PBE+D3(BJ) gives SnSTe (Pm) a calculated band-gap energy of 0.00 eV.
GGA-PBE predicts that an ultrathin sheet of Hf3SeS5 has a calculated band-gap energy of 1.06 eV.
GGA-PBEsol gives a (010)-oriented surface of In3GaAs4 (Cm) (t_film = 4.2 Å) a calculated band-gap energy of 1.53 eV. As measured, bulk In0.75Ga0.25As (alloy, F-43m) has a band gap of 0.57 eV (12 K, band-to-band photoluminescence peak).
PBE0 gives Si3Ge5 (P-43m) a calculated band-gap energy of 1.56 eV.